Calculated properties

Q: What does DFT (PBE) give for a (110)-oriented cubic AlAs surface (10.1-Å-thick slab)?
A: The electron affinity is 4.51 eV.
In experiments on AlAs (zincblende, F-43m), the electron affinity is 3.5 eV (298 K).

Q: What does HSE06@PBE give for a (11-20)-oriented BAlNP surface (No. 160) (7.9-Å-thick slab)?
A: The computed smallest direct gap is 2.176 eV.

Task: estimate the AM05 result for Ti2GeO6 (C222).
Answer: volume 18.8 Å³ per atom

Task: estimate the DFT (PBEsol) result for neutral C at an interstitial site (C_{i}) in Zn2La (No. 227) (supercell size: 24 atoms, chemical potential limit: Zn-rich) (remark: doubtful: it includes the strain energy of another functional's geometry).
Answer: formation energy 1.96 eV

Q: What does PBE+D3(BJ) give for Sb substituting for P (site 1 of 3) in As4P3Cl3 (Pc) (1 in 12)?
A: The lattice constant a is 3.664 Å, the lattice constant b is 9.980 Å, the lattice constant c is 13.37 Å, the mean distance from the doped site to its 3 nearest neighbours is 2.658 Å and the change in volume per atom is 0.665 %.

Q: What does DFT (PBEsol) give for a slab cut parallel to the (10-10) plane of NiTe2 (~10 Å thick, outermost Te replaced by Cl)?
A: The density of states within about 0.2 eV of the Fermi level is 0.535 states/eV per atom.

Q: What does rigid-ion Morse (force field) give for alpha-quartz SiO2 (No. 152)?
A: The volume is 12.7 Å³ per atom.
Experiment gives it a volume of 12.57 Å³/atom (diffraction).

Task: estimate the r2SCAN+D3(BJ) result for a neutral N vacancy in SrN2 (I4/mmm) (24-atom cell, N-rich) (remark: doubtful: it includes the strain energy of another functional's geometry).
Answer: formation energy 0.97 eV

Q: What does WC give for the (100) surface of Ga5P2As3 (Imm2) (3.9 Å film)?
A: The ionization energy is 5.29 eV.

Q: What does optB88-vdW give for the (11-20) surface of Mg2Zn2S3Se (P3m1) (9.9 Å film) (remark: doubtful: it includes the strain energy of another functional's geometry)?
A: The surface energy is 0.67 J/m².

Q: What does DFT (LDA) give for a sheet of SnGeSe2 (Pmc21) (3 layers) (remark: doubtful)?
A: The ionization energy is 4.06 eV.

Task: estimate the DFT (r2SCAN) result for a (100)-oriented alpha-KHF2 surface (No. 140) (10.9-Å-thick slab).
Answer: computed smallest direct gap 7.821 eV

Q: What does DFT (LDA) give for a (100)-oriented TiWO4 surface (No. 113) (9.6-Å-thick slab)?
A: The surface energy is 1.41 J/m².

Q: What does DFT (r2SCAN) give for a (0001)-oriented K3P surface (No. 194) (10.1-Å-thick slab) (remark: doubtful: it includes the strain energy of another functional's geometry)?
A: The surface energy is 0.25 J/m².

Q: What does HSE06@PBE give for a (11-20)-oriented Li2BiNbO6 surface (No. 148) (7.7-Å-thick slab)?
A: The computed band gap is 2.65 eV.

Task: estimate the HSE06@PBE result for GeSi2N4 (No. 9).
Answer: computed widest gap near the Fermi level 4.725 eV and computed gap between filled and empty levels 4.725 eV

Q: What does GFN1-xTB (tight binding) give for a neutral C monovacancy (VC) in GeSi4C (No. 44) (30-site supercell)?
A: The density of states within about 0.4 eV of the Fermi level is 0.217 states/eV per atom.

Q: What does PBE+D3(BJ) give for a two-dimensional structure of Cd2AsI (No. 156) (3 monolayers)?
A: The cleavage energy is 0.28 J/m².

Task: estimate the DFT (LDA) result for Fe4Co6MnNi5 (No. 69) (remark: doubtful).
Answer: magnetic moment 1.07 μB per atom

Task: estimate the WC result for a sheet of MoSe2.
Answer: electron affinity 3.85 eV

Task: estimate the hybrid DFT (HSE06) result for a (0001)-oriented SnO2 surface (No. 154) (8.3-Å-thick slab).
Answer: electron affinity 5.15 eV
Experiment gives SnO2 (P42/mnm) an electron affinity of 4.8 eV.

Q: What does DFT (PBEsol) give for a (11-20)-oriented SnSi2Ge3 surface (No. 156) (film thickness: 4.1 Å, termination: H)?
A: The distance between the film's outermost nuclei other than H is 2.184 Å and the shortest distance between two atoms other than H is 2.387 Å.

Q: What does DFT (PBE) give for a (11-20)-oriented CuMnSe2 surface (No. 166) (5.6-Å-thick slab)?
A: The density of states within about 0.2 eV of the Fermi level is 0.442 states/eV per atom, the spin polarisation near the Fermi level is 53.04 % and the largest spin moment on one atom is 4.153 μB.

Q: What does DFT (PBEsol) give for CrSi2 (I4/mmm)?
A: The density of states within about 0.4 eV of the Fermi level is 0.176 states/eV per atom.

Q: What does DFT (PBE) give for a (11-20)-oriented Zr3MoN4 surface (No. 187) (6.2-Å-thick slab)?
A: The mean distance to the nearest neighbour is 2.119 Å, the distance between the film's outermost nuclei is 4.667 Å and the shortest distance between two atoms is 2.022 Å.

Task: estimate the r2SCAN+rVV10 result for a slab cut parallel to the (10-10) plane of Sc2AlN3 (~8 Å thick ({211} of the parent cubic lattice)).
Answer: electron affinity 3.03 eV

Task: estimate the PET-OMAD-S+D3(BJ) (machine-learned potential) result for AgAlSSe (No. 9).
Answer: volume 21.5 Å³ per atom

Q: What does DFT (PBE) give for the (11-20) surface of Pb4C3Ge (P3m1) (7.9 Å film)?
A: The electron affinity is 4.25 eV.

Task: estimate the PBE+D3(BJ) result for AlGa7P7Sb (No. 8).
Answer: volume 21.5 Å³ per atom

Q: What does DFT (PBE) give for As at the Se position (AsSe) in Sn2CdSeTe2 (No. 156) (1 of 4 replaced) (remark: doubtful: it includes the strain energy of another functional's geometry)?
A: The substitution energy is 1.09 eV.

Q: What does DFT (PBEsol) give for a neutral C vacancy in Ti2InC (P63/mmc) (32-atom cell, from the pure elements)?
A: The formation energy is 3.41 eV.

Task: estimate the DFT (PBE) result for a two-dimensional structure of Bi3SbTe6.
Answer: computed widest gap near the Fermi level 0.819 eV and computed gap between filled and empty levels 0.819 eV